{"compound": "ordered Ga0.5Al0.5N", "space_group": "P3m1", "method": "the Bethe-Salpeter equation for an X-ray absorption spectrum (on r2SCAN's bands)", "BSE absorption cross-section at the first N K-edge peak [Mb]": 2.62}
{"compound": "ordered CdSnSb1.5P0.5", "space_group": "C2", "system": "temperature: 300, mass of: P, mass: 121.8", "method": "Boltzmann equation in the hybrid HSE06, with P's mass set to 121.8", "HSE06-BTE average phonon linewidth normalized by frequency at 300 K with mass substitution on one element [%]": 1.45, "relative coherence contribution to the lattice thermal conductivity at 300 K (BTE, HSE06, mass of one element modified) [%]": 1.45, "Γ_4ph/Γ_total of heat-carrying modes (300 K, BTE, HSE06, modified mass for one element) [%]": 14.0, "Λ_50% of κ_L accumulation (300 K, BTE, HSE06, one element's mass changed) [nm]": 148.8}
{"compound": "Nd5AsSe4", "space_group": "Immm", "method": "r²SCAN", "volume per atom [Å^3/atom]": 26.8}
{"compound": "Cd2Sb2AsCl", "space_group": "C2/c", "method": "r2SCAN+rVV10", "formation energy from the elements [eV atom⁻¹]": -0.39}
{"compound": "SnAlCuS4", "space_group": "Imma", "method": "strained cells' stresses (r2SCAN)", "longitudinal elastic modulus (AMSET input) [GPa]": 147}
{"compound": "PtZnO3", "space_group": "R-3", "method": "r2SCAN+rVV10", "volume per atom [Å^3/atom]": 10.7}
{"compound": "Pb3BaLi2", "space_group": "P6/mmm", "system": "(20-21) face", "method": "r²SCAN", "workfunction [eV]": 3.22}
{"compound": "Ta3Rb2Br9", "space_group": "C2/m", "method": "r²SCAN", "formation energy from the elements [eV atom⁻¹]": -1.33}
{"compound": "Al4NiSr", "space_group": "Cmcm", "system": "(150) face, nonmagnetic calculation", "method": "r²SCAN", "workfunction [eV]": 3.52}
{"compound": "SnIn2CdAs4", "space_group": "I-42m", "method": "r²SCAN", "magnetic moment per atom [μ_B/atom]": 0.00}
{"compound": "HfSr6O8", "space_group": "Fm-3m", "method": "r²SCAN", "magnetic moment per atom [μ_B/atom]": 0.00}
{"compound": "titanium disulfide", "space_group": "P-3m1", "method": "r²SCAN", "crystal density [g cm⁻³]": 3.07, "energy above the lowest-energy combination of other phases [meV atom⁻¹]": -33, "energy of cohesion [eV atom⁻¹]": 5.03, "measured": "density = 3.22 g/cm³ (293 K), cohesive energy = 326.2 kcal/mol (CdI2 type)"}
{"compound": "mercurous tungstate", "space_group": "C2/c", "system": "temperature: 900, bands: hse06, carriers: holes, doping: 19", "method": "AMSET (r2SCAN's bands fitted to HSE06's, with spin-orbit coupling)", "Seebeck coefficient calculated with AMSET at 900 K and a hole concentration of 10¹⁹ cm⁻³ [μV/K]": 488, "maximum p-type power factor at 900 K from AMSET [μW/(cm K²)]": 13.0, "peak thermoelectric power factor (PF) for holes along the most favorable axis calculated with AMSET at 900 K [μW/(cm K²)]": 22.1, "p-type power factor anisotropy at 900 K (AMSET, best-axis peak over worst-axis value at the same doping)": 2.6, "p-type zT_max at 900 K for an assumed κ_lat": 0.66}
{"compound": "AcAlO3", "space_group": "Pm-3m", "method": "a photodiode's simulation (drift-diffusion, with HSE06's gap and AMSET on r2SCAN's bands)", "photodetector bandwidth [GHz]": 1.80, "bandwidth-efficiency product (BEP) [GHz]": 0.33, "saturation photocurrent per unit area [A/cm²]": 830.9, "photodiode quantum efficiency (QE) at 193 nm [%]": 18}
{"compound": "MgGa2SiN4", "space_group": "I-42m", "method": "r²SCAN", "κ_L along a at 300 K (BTE, r2SCAN) [W/mK]": 88.98, "phonon thermal conductivity along b at 300 K from r²SCAN Boltzmann transport calculations [W/mK]": 88.98, "lattice thermal conductivity along the c axis at 300 K (BTE, r2SCAN) [W/mK]": 80.96, "thermal-conductivity-weighted median phonon mean free path at 300 K from r2SCAN BTE calculations [nm]": 296.9, "κ_L (avg., isotopically pure, 300 K, r2SCAN-BTE) [W/mK]": 92.22, "4ph scattering rate Γ_4ph normalised by the total rate for heat-carrying modes at 300 K (BTE with r2SCAN force constants) [%]": 2.0}
{"compound": "BiBa3O", "space_group": "Pm-3m", "system": "(211) face", "method": "r2SCAN+rVV10", "workfunction [eV]": 2.39}
{"compound": "Ni4CaP2", "space_group": "P4_2/mnm", "system": "(211) face, nonmagnetic calculation", "method": "r²SCAN", "workfunction [eV]": 3.88}
{"compound": "Cu2CdSiSe4", "space_group": "P-42m", "method": "DD-RSH-CAM with spin-orbit coupling", "calculated electronic band gap [eV]": 1.51}
{"compound": "LaCa2Si4", "space_group": "Immm", "method": "phonons alone in r2SCAN, at 300 K", "electron λ_mfp (300 K, r2SCAN, any SOC correction applied) [nm]": 6.1, "electron-phonon resistivity ρ_e-ph at T = 300 K [μΩ-cm]": 39.93}
{"compound": "SnIrCa", "space_group": "P4/nmm", "method": "r2SCAN+rVV10", "plasma energy along the a direction [eV]": 3.61, "plasma frequency along the b axis [eV]": 3.61, "c-axis plasma energy ħω_p [eV]": 2.90, "maximum directional plasma frequency ω_p,max [eV]": 3.61}
{"compound": "PbLa3O", "space_group": "Pm-3m", "method": "r²SCAN", "volume per atom [Å^3/atom]": 26.2}
{"compound": "SnVO4", "space_group": "Cmmm", "method": "Boltzmann equation in r2SCAN+U", "remark": "without scattering by spins", "ratio of maximum to minimum directional lattice thermal conductivity at 300 K from the Boltzmann transport equation with r2SCAN+U": 1.73, "r2SCAN+U phonon thermal conductivity at 300 K in the direction of poorest heat conduction [W/mK]": 16.3, "κ_l,avg (300 K, phonon BTE, r2SCAN+U) [W/mK]": 22.31}
{"compound": "Ga4Bi2O9", "space_group": "P2_12_12", "system": "temperature: 300", "method": "r²SCAN", "max. principal κ_L (300 K, BTE, r2SCAN) [W/mK]": 2.24, "κ_L (avg., isotopically pure, 300 K, r2SCAN-BTE) [W/mK]": 1.74, "4ph scattering rate Γ_4ph normalised by the total rate for heat-carrying modes at 300 K (BTE with r2SCAN force constants) [%]": 22.8, "thermal-conductivity-weighted median phonon mean free path at 300 K from r2SCAN BTE calculations [nm]": 13.2, "κ_L along a at 300 K (BTE, r2SCAN) [W/mK]": 1.26, "phonon thermal conductivity along b at 300 K from r²SCAN Boltzmann transport calculations [W/mK]": 1.68}
{"compound": "Pd6HfSc", "space_group": "P6_3/mmc", "method": "r²SCAN", "volume per atom [Å^3/atom]": 15.8}
{"compound": "Ag3O", "space_group": "P-31m", "method": "phonons alone in r2SCAN, at 300 K", "electron λ_mfp (300 K, r2SCAN, any SOC correction applied) [nm]": 13.0, "electron-phonon resistivity ρ_e-ph at T = 300 K [μΩ-cm]": 56.23}
{"compound": "NbLi7O6", "space_group": "P1", "system": "(100) face", "method": "r²SCAN", "γ_surf [J/m^2]": 0.93}
{"compound": "scandium digermanide", "space_group": "Cmcm", "method": "phonons alone in r2SCAN, at 300 K", "electron λ_mfp (300 K, r2SCAN, any SOC correction applied) [nm]": 6.9, "electron-phonon resistivity ρ_e-ph at T = 300 K [μΩ-cm]": 19.28}
{"compound": "farringtonite-type Co3(PO4)2", "space_group": "P21/c", "method": "Boltzmann equation in r2SCAN+U", "remark": "without scattering by spins", "ratio of maximum to minimum directional lattice thermal conductivity at 300 K from the Boltzmann transport equation with r2SCAN+U": 1.73, "κ_lat along the lowest-conductivity axis (T = 300 K, BTE, r²SCAN+U) [W/mK]": 2.86, "mean phonon thermal conductivity κ_ph at 300 K calculated using r2SCAN with a Hubbard U correction [W/mK]": 3.79}
{"compound": "Si3P4", "space_group": "I-42m", "method": "r²SCAN", "formation energy from the elements [eV atom⁻¹]": -0.15}
{"compound": "MoBi2O6", "space_group": "Aea2", "method": "HSE06", "remark": "without LO-TO splitting", "maximum zone-center phonon frequency (no LO-TO splitting) [cm⁻¹]": 983, "measured": "MoBi2O6 (gamma, Pca21): highest zone-centre phonon = 853 cm⁻¹ (powder, Raman)"}
{"compound": "YSiB", "space_group": "P-6m2", "method": "r²SCAN", "formation energy from the elements [eV atom⁻¹]": -0.71}
{"compound": "ordered MgTe0.5Se0.5", "space_group": "R3m", "method": "r²SCAN", "κ_L along a at 300 K (BTE, r2SCAN) [W/mK]": 14.11, "phonon thermal conductivity along b at 300 K from r²SCAN Boltzmann transport calculations [W/mK]": 14.11, "lattice thermal conductivity along the c axis at 300 K (BTE, r2SCAN) [W/mK]": 11.33, "thermal-conductivity-weighted median phonon mean free path at 300 K from r2SCAN BTE calculations [nm]": 99.8, "κ_L (avg., isotopically pure, 300 K, r2SCAN-BTE) [W/mK]": 14.00, "4ph scattering rate Γ_4ph normalised by the total rate for heat-carrying modes at 300 K (BTE with r2SCAN force constants) [%]": 14.7}